[DFT (PBEsol)] tetragonal perovskite monostrontium ruthenate (space group I4/mcm, No. 140): cell volume per atom = 11.9 A^3/atom [experiment: SrRuO3 (Pnma): volume = 12.08 Å³/atom (diffraction)]
[r2SCAN meta-GGA] monoclinic potassium hexachlorostannate(IV), biaxially strained by +0.8% in the (010) plane: cell volume per atom = 28.5 A^3/atom [experiment: unstrained K2SnCl6 (P4/mnc): volume = 27.61 Å³/atom (diffraction)]
[GFN1-xTB (tight binding)] Co2PtNiSi4 (space group Pm, No. 6), at a pressure of 1.5 GPa (remark: doubtful: it relaxed to a cell whose proportions differ from the given one's by over 8%): cell volume per atom = 13.3 A^3/atom
[DFT (PBEsol)] AgAs (space group P63/mmc, No. 194): cell volume per atom = 19.4 A^3/atom
[RPBE] zinc-blende aluminium arsenide (space group F-43m, No. 216), biaxially strained by -1.6% in the (110) plane: cell volume per atom = 23.8 A^3/atom [experiment: unstrained AlAs (F-43m): volume = 22.67 Å³/atom (diffraction)]
[PET-MAD-S 1.6 (machine-learned potential)] ordered NaMg0.5Zn0.5 (space group P63/mmc, No. 194): cell volume per atom = 25.3 A^3/atom
[DFT (PBE)] Mg5ZnO6 (space group C2/m, No. 12), biaxially strained by -3% in the (001) plane: cell volume per atom = 9.3 A^3/atom
[PW91] ZrGeO4 (zirconium orthogermanate) (space group Cmmm, No. 65): cell volume per atom = 11.4 A^3/atom [experiment: ZrGeO4 (I41/a): volume = 10.41 Å³/atom (diffraction)]